DFT results

GGA-PBEsol predicts that Ga substituting for Ge in Ni2Ge in P63/mmc (1 in 12) has an electronic density of states near the Fermi level (within about 0.4 eV) of 0.572 states/eV per atom.
GGA-PBEsol gives KGdPdO3 in C2/m a lattice parameter a of 12.93 angstrom, a cell parameter along the b axis of 3.879 angstrom and a lattice constant c of 7.320 angstrom. As measured, it has a = 13.021, b = 3.91, c = 7.321 Å (294 K, X-ray diffraction, on the paper's own axes).
r²SCAN gives LuNi4Cd in F-43m a lattice parameter a of 6.911 angstrom, a mass per unit volume of 10.51 g/cm^3, an average nearest-neighbor distance of 2.573 angstrom and a mean bond length at the Lu site for 16-fold coordination of 2.898 angstrom.
DD-RSH-CAM predicts that Cu at the Ni position in layered perovskite Rb2NiF4 (1 in every 4 substituted) (remark: doubtful) has a computed largest energy gap near the Fermi level of 9.614 eV.
HSE gives a (10-10) slab of Ba2Au6Ge3 in P-62m (6.8 Å slab) a vacuum work function of 2.99 eV.
DFT-LDA gives Al at the Ge position (next to 4 Cu and 4 V) in ZrVCu2Ge4 in P4mm (1 in every 16 substituted) an electronic density of states near the Fermi level (within about 0.4 eV) of 0.374 states/eV per atom.
r²SCAN predicts that Ag at the Ta position in trirutile zinc tantalate (1 in every 8 substituted) has a lattice parameter a of 4.726 angstrom, a lattice constant c of 9.199 angstrom, a doped-site bond distance d_avg, averaged over the 6 nearest neighbours of 2.016 angstrom and a change in average atomic volume of -0.425 %.
HSE12 predicts that a (100) slab of AgHg2BSe4 in I-4 (11.5 Å slab) (remark: doubtful: it includes the strain energy of another functional's geometry) has a surface energy per unit area of 0.41 J/m2.
r²SCAN predicts that a (11-20) slab of CsGaBiH in P3m1 (13.6 Å slab) has a computed band-gap energy of 1.30 eV.
HSE12s predicts that a (001) film of Y3Sc2 (about 8 Å thick ({11-21} on the underlying hexagonal axes)) has an electronic density of states near the Fermi level (within about 0.2 eV) of 1.516 states/eV per atom.
r2SCAN+SOC gives Hf2WGa3 in R-3m an electronic density of states near the Fermi level (within about 0.4 eV) of 0.469 states/eV per atom.
HSE predicts that the (11-20) surface of V4ZnGeC2 in P-6m2 (5.9 Å film) has a computed band-gap energy of 0.00 eV.